Simulation summary

At the HSEsol level, BaSrZrTiO6 [Pmm2] shows a calculated direct gap Eg,dir of 4.003 eV. According to GFN1-xTB (tight binding), CoNiSi4 [R-3m] has a V/N of 14.2 A^3/atom. At the PBE0 level, 2H-WTe2 [P63/mmc] (-4.5% biaxial strain in the (0001) plane, other dimensions held) shows a calculated band gap of 1.63 eV. When WTe2 (1T' monolayer, Pmn21) is measured, the band gap is 0.06 eV (monolayer, film, doped, ARPES). According to GFN1-xTB (tight binding), β-Cu2HgI4 [I-42m] (-2.4% biaxial strain in the (100) plane) has a me* of 0.21 m_0. At the DFT-r2SCAN level, HfWSi [P3m1] shows a V/N of 17.8 A^3/atom. At the DFT-PBEsol level, SrLaFe2O6 [P4/mmm] (AFM, alternating (001) planes) shows a net magnetic moment μ of 0.00 μB per atom. According to DFT-r2SCAN, MgZnO2 [Cm] (+2% biaxial strain parallel to (100), zero out-of-plane strain) has a mh* (harmonic average over directions) of 1.165 m_0, an E_strained − E_unstrained of 9.145 meV per atom and a mean in-plane stress σ∥ (positive = tensile) of 5.923 GPa. According to PET-OMat-S (machine-learned potential), Sc3V3Tl2C2 [P-4m2] has a formation energy of -0.27 eV per atom. According to PBE+rVV10L, an isolated sheet of TaMoSe4 (isotropic in-plane strain of -1.2%) has a calculated band gap of 0.00 eV. According to WC, Re3B [Cmcm] (at 4 gigapascals) has a density of states N(E) averaged over approximately EF ± 0.2 eV of 0.553 states/eV per atom. At the DFT-r2SCAN level, TaVO5 [P21/m] shows a calculated direct gap Eg,dir of 2.037 eV. According to DFT-PBEsol, Fe2CoNi [P4mm] (+3% uniaxial strain along [110]) has a density of states N(E) averaged over approximately EF ± 0.4 eV of 1.035 states/eV per atom, an electron spin polarization in an energy window around EF of -63.94 %, a highest spin magnetic moment among all atomic sites of 2.714 Bohr magnetons, an E_strained − E_unstrained of 7.522 meV per atom and a uniaxial stress σ (positive in tension) of 7.934 GPa.